Calculated properties

Formula; Space group; expt.; Functional; B0 [GPa]
In6Te5; R-3m, No. 166; -; r²SCAN+rVV10; 31
NdIrTe; F-43m, No. 216; -; r²SCAN+rVV10; 111
Sn2Sb2Se5; P-3m1, No. 164; -; r²SCAN+rVV10; 40
CsZn2P2; I4/mmm, No. 139; -; r²SCAN; 37
NiCoO3; P-1, No. 2; -; r²SCAN+U; 207
bismuth trioxide; Pa-3, No. 205; Bi2O3 (alpha, monoclinic, P21/c): bulk modulus = 85.4 GPa (powder, 300 K, high-pressure synchrotron XRD); r²SCAN; 39
Hf6C3N4; R3, No. 146; -; r²SCAN; 213
lutetium pyrosilicate; C2/m, No. 12; -; r²SCAN; 160
Ba2In2O4(O2); Amm2; -; r²SCAN; 107
FeB-type manganese monoboride; -; -; r²SCAN; 272
CsRbGa2TaO5(AsO4); Pm; -; r²SCAN; 60
Sc4Ga4Ti8TaNb3Sb4O48; Cm, No. 8; -; r²SCAN; 199